| formula | symmetry | case | method | remark | result | lab value |
|---|---|---|---|---|---|---|
| monoclinic Ag3HfBr7 | Cm, no. 8 | - | HSE06 | - | calculated lowest direct band-gap energy E_dir 3.644 eV | - |
| hexagonal Li2NbVS4 | P-6m2, no. 187 | - | r2SCAN0 | - | calculated lowest direct band-gap energy E_dir 1.609 eV | - |
| AuSbS2 | Pnma | at 3 GPa | GW (G0W0@PBEsol) | - | calculated lowest direct band-gap energy E_dir 1.228 eV; median photon energy of the optical transitions 3.546 eV | - |
| MgSiO3 post-perovskite | - | - | r2SCAN | - | calculated lowest direct band-gap energy E_dir 6.024 eV | MgSiO3 (enstatite, Pbca): band gap = 8.8 eV (300 K, normal-incidence specular reflectance) |
| monoclinic Pb2Hg2SSe3 | Cm, no. 8 | - | B3PW91 | - | calculated lowest direct band-gap energy E_dir 1.645 eV | - |
| In4Al3As4P3 | R3m | at 6 GPa | HSE06 | - | calculated lowest direct band-gap energy E_dir 1.632 eV | - |
| C10H18Br2N4O2Sn | P-1 | - | r2SCAN+D3(BJ) | - | calculated lowest direct band-gap energy E_dir 4.098 eV | - |
| cubic KTaO3 | - | - | r2SCAN+SOC | - | calculated lowest direct band-gap energy E_dir 3.064 eV | smallest direct gap = 4.35 eV (single crystal, spectroscopic ellipsometry) |
| Mo2S2SeTe | - | sheet | r2SCAN+rVV10 | - | calculated lowest direct band-gap energy E_dir 1.453 eV | - |
| orthorhombic Al2PAs | Pmn21, no. 31 | +2.4% uniaxial deformation along [010] | evGW0@r2SCAN | - | calculated lowest direct band-gap energy E_dir 2.584 eV | - |
| triclinic Li4H16Sb3PC4O12 | P1, no. 1 | keeping the Li4H16As3PC4O12 lattice | HISS | - | calculated lowest direct band-gap energy E_dir 6.159 eV | - |
| trigonal MgHg5SeTe5 | P3m1, no. 156 | - | PBE0 | - | calculated lowest direct band-gap energy E_dir 0.813 eV | - |
| rhombohedral Sr2TiPbO6 | R-3, no. 148 | - | HLE17 | - | calculated lowest direct band-gap energy E_dir 2.040 eV | - |
| monoclinic C2H6Cl2SO | P21, no. 4 | under 4 GPa | HSE06+D3(BJ) | - | calculated lowest direct band-gap energy E_dir 3.722 eV | - |
| trigonal TiSnPtSe6 | P3m1, no. 156 | - | HSE06+D3(BJ) | doubtful | calculated lowest direct band-gap energy E_dir 0.641 eV | - |
| cubic Cs3RhF6 | Fm-3m, no. 225 | - | DD-RSH-CAM | - | calculated lowest direct band-gap energy E_dir 9.037 eV | - |